Computed values

Sc2In3AlN6 in Amm2 (+3% uniaxial strain along [010]) was studied in PBEsol, where its atomic volume equals 11.7 Å^3/atom.
ordered Ga0.5Al0.5As in P3m1 (at 2 GPa) was studied in GW (G0W0@PBE), where its calculated minimum direct band gap equals 1.721 eV.
α-Pt2Si was studied in r2SCAN, where its lowest zone-centre optic mode frequency (negative when imaginary) equals 136.5 cm⁻¹.
Within LAK, SnWS4 in P-6m2 (remark: doubtful: the gap is so narrow that the bands may be inverted) is found to have a reciprocal of the direction-averaged inverse hole effective mass of 0.757 m₀.
Within LDA, a nanosheet of GeSb2Te4 is found to have a formation energy from the elements of -0.05 eV/atom.
ScBi2AlO6 in R3 was studied in vdW-DF-C09, where its elastic stiffness c13 equals 108.8 GPa, its elastic stiffness c33 equals 163.9 GPa, its elastic stiffness c44 equals 58.03 GPa, its Poisson's ratio (Hill) equals 0.334, its speed of sound (longitudinal, polycrystalline) equals 5.539 km/s and its transverse elastic wave velocity in the polycrystal equals 2.763 km/s.
CdS in P6_3mc (+1% biaxial strain in the (10-10) plane, other dimensions held) was studied in PBE, where its reciprocal of the direction-averaged inverse hole effective mass equals 0.314 m₀, its strain energy per atom equals 1.417 meV atom⁻¹ and its mean in-plane stress σ_∥ (positive = tensile) equals 1.157 GPa. Experimentally, unstrained CdS (wurtzite, zincblende) has a hole mass of 0.8 m_e (300 K).
Within SevenNet-0 (machine-learned potential), ordered Hg0.2Zn0.8S in R3m is found to have an elastic stiffness c44 of 21.80 GPa.
CrFePt2Cd2 in R3m was studied in PBE (remark: not the ground state), where its unit-cell parameter a equals 4.490 Å, its length of lattice vector c equals 20.62 Å, its density equals 9.999 g/cm3 and its avg. NN distance r_NN equals 2.645 Å.
Within PBE, CuGaW2O8 in P2 (-2% uniaxial strain along [100]) (remark: doubtful: the differences between the cells may be largely numerical noise or rounding) is found to have a conduction-band effective mass of 1.57 m₀.
Within r2SCAN, SrCu2Ga in R-3m (+0.5% uniaxial strain along [0001]) is found to have a unit-cell parameter a of 4.245 Å, a length of lattice vector c of 16.03 Å, a density of 5.663 g/cm3, an avg. NN distance r_NN of 2.610 Å, a minimum first-shell distance around Cu of 2.475 Å and a longest Cu bond length in the first coordination shell of 2.546 Å. Experiment gives unstrained SrCu2Ga (R-3m) a = 4.271, c = 15.925 Å (diffraction).
Within PBE, MgZn2O3 in Pmm2 is found to have an atomic volume of 12.3 Å^3/atom.
TaSn3Se8 in P2/m (-1% biaxial strain in the (010) plane) was studied in PBE+D3(BJ), where its DOS near E_F (about ±0.4 eV) equals 0.245 states/eV per atom, its strain energy per atom equals 1.308 meV atom⁻¹ and its mean in-plane stress σ_∥ (positive = tensile) equals -0.834 GPa.
Within PBE, MgZn2N2 in P-3m1 is found to have a lowest zone-centre optic mode frequency (negative when imaginary) of 136.4 cm⁻¹.
Within vdW-DF2, Mg3Ag4In in R-3m (+1% biaxial strain in the (0001) plane) is found to have a DOS near E_F (about ±0.2 eV) of 0.286 states/eV per atom.
Within PET-OMat-S (machine-learned potential), CeCu2Ge2 in I4/mmm (+0.75% biaxial strain in the (001) plane) is found to have a strain energy per atom of 0.797 meV atom⁻¹ and a mean in-plane stress σ_∥ (positive = tensile) of 0.918 GPa.
Within PBE, a nanosheet of BiSBr (-0.75% biaxial strain in its plane) (remark: without LO-TO splitting) is found to have a top zone-centre optical mode of 240 cm⁻¹.
HfZr2Ti2N5 in R-3m was studied in PBEsol, where its density equals 8.139 g/cm3, its avg. NN distance r_NN equals 2.188 Å, its unit-cell parameter a equals 3.129 Å, its length of lattice vector c equals 38.02 Å and its mean Ti-site bond distance (CN = 6) equals 2.161 Å.
MgInCH in P4/mmm was studied in SevenNet-l3i5 (machine-learned potential), where its atomic volume equals 12.8 Å^3/atom.
AlB3N2As2 in Pmm2 (at 6 GPa) was studied in LDA (remark: doubtful: the gap is so narrow that the bands may be inverted), where its conduction-band effective mass equals 0.41 m₀.
Within r2SCAN+rVV10, CsAg2I3 in Cmcm is found to have a calculated VBM–CBM gap of 2.77 eV.
Within rev-vdW-DF2, SnGe3Se3Te in Pm (remark: doubtful) is found to have a conduction-band effective mass of 0.38 m₀.
Within MEAM (force field), MnFeCo in I4mm (-2% uniaxial strain along [110]) is found to have an atomic volume of 11.6 Å^3/atom.
Ca2H3NO6 in P-62m was studied in r2SCAN+D3(BJ)-ATM, where its static dielectric constant κ equals 9.2.